lonsdaleite (C) in P63/mmc
functional: rSCAN
average volume per atom: 5.6 Å³ per atom
lab value: volume = 5.56 Å³/atom (diffraction)

SnGe5 in Imm2, no. 44, +1.6% biaxial strain parallel to (100)
functional: rev-vdW-DF2
calculated electronic band gap: 0.00 eV

NbTaN2 in C2/m, no. 12, at a pressure of 6 GPa
functional: MACE-MPA-0 (machine-learned potential)
average volume per atom: 10.9 Å³ per atom

VWS2Te2 in P-6m2, no. 187
functional: PBE+D3(BJ)
formation enthalpy: -0.56 eV atom⁻¹

Sr2SeCl2 in Ibam
functional: PBE
formation enthalpy: -2.18 eV atom⁻¹

Ni2Ir3CoSi3 in P3m1, no. 156
functional: MACE-MPA-0 (machine-learned potential)
frequency of the lowest Γ-point optical mode (negative values denote imaginary frequencies): 27.38 cm^-1

B2 cobalt aluminide in Pm-3m, no. 221
functional: RPBE
electronic density of states near the Fermi level (within about 0.2 eV): 0.426 states/eV per atom

hafnium oxysulfide in P2_13, no. 198, -0.75% biaxial strain parallel to (001)
functional: PET-MAD-S 1.6+D3(BJ) (machine-learned potential)
strain energy Es: 1.351 meV per atom
mean in-plane stress (negative in compression): -1.908 GPa

Co2Ni2GeSi3 in Pm, -1% uniaxial strain along [001]
functional: PBEsol
average volume per atom: 11.9 Å³ per atom

Pb4SSeTe2 in P3m1
functional: PBE
directionally averaged hole effective mass (harmonic mean): 0.666 m_e

yttrium niobate in P-4m2, no. 115, at a pressure of 12 GPa
functional: PBE
remark: doubtful
me*: 0.62 m_e

hexagonal nickel selenide, at a pressure of 3 GPa
functional: r2SCAN
electronic density of states near the Fermi level (within about 0.2 eV): 0.566 states/eV per atom
mean Fermi speed: 4.488 10⁵ m/s